DFT results

We ran PBEsol on Tl₂CuNiCl₆ in P3̄m1 (remark: doubtful) and found that its volume is 22 Å³ per atom.
When Pt₇In₃ in C2/m is calculated with r2SCAN, the unit-cell edge length a is 14.58 Å, the unit-cell parameter b is 4.081 Å, the cell length c is 5.724 Å, the mass per unit volume is 17.15 g cm⁻³, the average distance from each atom to its closest neighbor is 2.797 Å and the β (conventional cell) is 103.5 °.
We ran HSE06 on chalcopyrite AgAlS₂ and found that its heat of formation is -0.9 eV atom⁻¹.
We ran r2SCAN+D3(BJ) on Se in C2/m and found that its ΔE relative to P3221 is 192.7 meV/atom.
We ran HSE06+D3(BJ) on C₁₄H₈Se₂ in P2₁/c (+1% biaxial strain in the (100) plane) and found that its volume is 12 Å³ per atom. Measurements on unstrained C14H8Se2 (P21/c) find a volume of 12.07 Å³/atom (298 K, diffraction).
We ran PBEsol0 on RbZnCdBO₃Cl₂ in R3 (at 0.5 GPa) and found that its calculated Eg (direct) is 6.024 eV.
We ran PBEsol on SnC in R3m and found that its calculated energy band gap is 0.9 eV.
We ran r2SCAN+D3(BJ) on C₉H₈ClNO₃ in P1̄ (at 3 GPa) (remark: doubtful) and found that its directionally averaged hole effective mass (harmonic mean) is 3.289 m_e.